First-principles data

- trigonal Ge2SbGaTe5 (No. 156), ε_biax = +2% in the (0001) plane, all other strains zero: PBE+rVV10L (remark: doubtful) density of states within about 0.2 eV of the Fermi level 0.250 states/eV per atom
- SnSSe, atomically thin sheet: WC theoretical band gap 0.77 eV
- hexagonal TiGeC2 (No. 186), ε_biax = +1.6% in the (0001) plane, all other strains zero: LDA (remark: without LO-TO splitting) highest zone-center phonon 748 cm⁻¹
- trigonal PtSeTe (No. 156), uniaxial [1-100] strain of +2%: r2SCAN+D3(BJ) density of states within about 0.2 eV of the Fermi level 0.288 states/eV per atom, mean Fermi velocity 5.087 10⁵ m/s, energy relative to the unstrained cell 3.404 meV/atom, uniaxial stress, positive in tension 2.465 GPa
- tetragonal Ni7Au (No. 123): SevenNet-l3i5 (machine-learned potential) bulk modulus 200 GPa
- rhombohedral Li2Sr6SbAsO12 (No. 148), (11-20) biaxial strain, ε = -1.6%: r²SCAN theoretical smallest direct gap 4.267 eV
- orthorhombic CoNi2Si6 (No. 71), (001) biaxial strain, ε = -1.5%: PBEsol density of states within about 0.2 eV of the Fermi level 0.142 states/eV per atom, energy relative to the unstrained cell 6.266 meV/atom, mean in-plane stress, positive in tension -5.241 GPa
- cubic AlSb (aluminium antimonide) (No. 205): PBEsol energy relative to the P1 structure -111.3 meV/atom
- monoclinic VSiC2 (No. 6): PET-OMat-S (machine-learned potential) volume 9.8 Å³ per atom
- wolframite-type scandium orthoniobate: PBEsol shear modulus (Hill average) 65.30 GPa, Young's modulus (Hill average) 174.2 GPa, Poisson's ratio (Hill average) 0.334, longitudinal speed of sound in a polycrystal 7.346 km/s, transverse speed of sound in a polycrystal 3.668 km/s
- monoclinic Si4GeSn3 (No. 8), (001) biaxial strain, ε = +2.4%: r²SCAN density of states within about 0.2 eV of the Fermi level 0.019 states/eV per atom, energy relative to the unstrained cell 10.38 meV/atom, mean in-plane stress, positive in tension 2.609 GPa
- delta-gallium monoselenide: rev-vdW-DF2 volume 25.0 Å³ per atom; vs experiment: volume 24.41 Å³/atom (diffraction)
- orthorhombic W3MoSe8 (No. 25): PBE+D3(BJ) longest distance from Mo to its first shell of neighbours 2.534 Å
- tetragonal Sr2NbSnO6 (No. 87): optB88-vdW formation energy -2.86 eV per atom
- cubic Sr2CaMoO6 (No. 225): r²SCAN formation energy -2.91 eV per atom
- monoclinic Al3B5As8 (No. 8), (010) biaxial strain, ε = +2%: r²SCAN longest distance from Al to its first shell of neighbours 2.533 Å, strain normal to the (010) plane -1.015 %
- Al (aluminium): MACE-MPA-0 (machine-learned potential) bulk modulus 82 GPa; vs experiment: bulk modulus 76 GPa (fcc, 298 K, from elastic constants)
- tetragonal CdPbO2 (No. 99): LDA theoretical smallest direct gap 1.516 eV
- wurtzite indium monoantimonide: LDA lowest optical phonon at the zone centre (negative if imaginary) 29.23 cm⁻¹
- monoclinic MgNiO2 (No. 12), (001) biaxial strain, ε = +0.75%: PBE (remark: doubtful) volume 9.5 Å³ per atom
- gamma-Ge3N4 (Fd-3m): r²SCAN volume 10.0 Å³ per atom
- hexagonal GST-124 (No. 166): rVV10 (remark: doubtful: the gap is so narrow that the bands may be inverted) hole mass (harmonic mean over directions) 0.059 m_e
- tetragonal Hf3ZrO8 (No. 111): r²SCAN lattice constant a 5.067 Å, lattice constant c 5.209 Å, density 9.370 g/cm³, mean distance to the nearest neighbour 2.059 Å, shortest distance from Zr to its first shell of neighbours 2.076 Å, longest distance from Zr to its first shell of neighbours 2.076 Å
- zinc-blende CdSe (F-43m): GW (G₀W₀@PBEsol) theoretical band gap 1.21 eV; vs experiment: band gap 1.7 eV (zincblende, 300 K)